DFT results

* hexagonal InCuAl2O4 [P-6m2, no. 187]: PET-OMAD-S (machine-learned potential) cell volume per atom 11 Å^3/atom
* InS, 2D sheet, under an in-plane biaxial strain of +1.6%: hybrid DFT (HSE06) electron affinity 4.2 eV
* trigonal ordered Hf1.5Ti1.5C2 [P3m1, no. 156], at a pressure of 12 GPa: DFT (PBEsol) average DOS within approximately ±0.2 eV of the Fermi level 0.392 states/eV per atom
* orthorhombic Cu3Mn [Pmmm, no. 47], biaxial ε∥ = +1.5%, (001) plane: DFT (PBEsol) longest Mn bond length in the first coordination shell 2.597 Å, εzz (z normal to the (001) plane) -1.004 %
* cubic Cu2AuAl [Fm-3m, no. 225]: DFT (r2SCAN) (remark: without LO-TO splitting) highest optical phonon frequency at Γ 240 cm-1
* epsilon-CoSi: DFT (LDA) cell volume per atom 10 Å^3/atom
* tetragonal MnFeNi [I4mm, no. 107]: DFT (r2SCAN) average DOS within approximately ±0.4 eV of the Fermi level 0.649 states/eV per atom, largest local magnetic moment (spin contribution) 3.261 μB
* cubic CaB6 [Pm-3m, no. 221], uniaxial strain ε = -2.25% along [001]: DFT (PBE) cell volume per atom 10 Å^3/atom [experiment: unstrained CaB6 (Pm-3m): volume = 10.17 Å³/atom (diffraction)]
* rhombohedral BiRuO3 [R3m, no. 160]: DFT (PBE) cell volume per atom 13 Å^3/atom
* monoclinic Li4HfCO6 [C2, no. 5]: PBE0 computed smallest valence-to-conduction band gap at the same k-point 7.021 eV
* monoclinic YAl2N3 [C2/c, no. 15]: PET-OMat-S (machine-learned potential) cell volume per atom 11 Å^3/atom
* orthorhombic MgY2NiAg [Cmmm, no. 65]: BLYP cell volume per atom 23 Å^3/atom